Computed values

Rb2NaIrF6 in Fm-3m by rev-vdW-DF2 => volume 15.6 Å3/atom
InGaPAs in R3m, -1.5% biaxial strain in the (0001) plane by GGA-PBEsol => volume 23.5 Å3/atom
HgMg3STe3 in P3m1 by r2SCAN+rVV10 => volume 30.8 Å3/atom
Hf2MoIn in P4/mmm, external pressure of 2 GPa by r2SCAN-L => volume 19.7 Å3/atom
BP (boron phosphide) in P63/mmc by r2SCAN+rVV10 => volume 17.6 Å3/atom [lab value: BP (F-43m): volume = 11.68 Å³/atom (diffraction)]
Ta4Pd5Au in Cmmm by HSE => volume 16.1 Å3/atom
CsInBr3 in Imm2, -4.5% biaxial strain in the (001) plane by GGA-PBEsol => volume 40.5 Å3/atom
YScAl2N4 in R3m, ε_biax = -1.6% in the (10-10) plane by r²SCAN => volume 10.4 Å3/atom
Pb3Sn2S2Se3 in R3m by vdW-DF3-opt1 => volume 26.8 Å3/atom
MgK2ZnH4F2 in I4/mmm by MS-PBEl => volume 13.4 Å3/atom
ZrVRu2 in P4/mmm by LDA => volume 14.8 Å3/atom
Sr3S2Se in P-3m1 by r²SCAN => volume 28.7 Å3/atom
MgCu2SiTe3Se in Cm by LDA => volume 25.4 Å3/atom
Mg2Cd3Te5 in R3m by HSE => volume 34.7 Å3/atom
Ti2W in I4/mmm by SevenNet-0 (machine-learned potential) => volume 16.1 Å3/atom
KPSSe2 in Immm by TM => volume 27.2 Å3/atom
Sc2InAlN4 in Cmmm by r²SCAN => volume 10.9 Å3/atom
K2TlInBr4 in P2/m by r2SCAN+SOC => volume 36.6 Å3/atom
Mg2ZnO3 in P3m1, external pressure of 6 GPa by vdW-DF2 => volume 12.0 Å3/atom
Y3Ni2CuAl3 in P-62m by r2SCAN+rVV10 => volume 18.2 Å3/atom
zinc-blende CdS in F-43m, -0.75% uniaxial strain along [111] by r²SCAN => volume 25.4 Å3/atom [lab value: unstrained CdS (F-43m): volume = 24.81 Å³/atom (diffraction)]
MnPb2 in I4/mcm by r²SCAN (remark: not the ground state) => volume 25.0 Å3/atom
Sn3Pt2S8Se2 in P3m1 by HSE06+D3(BJ) => volume 20.5 Å3/atom
Sc3InGaN5 in Imm2 by r²SCAN => volume 11.3 Å3/atom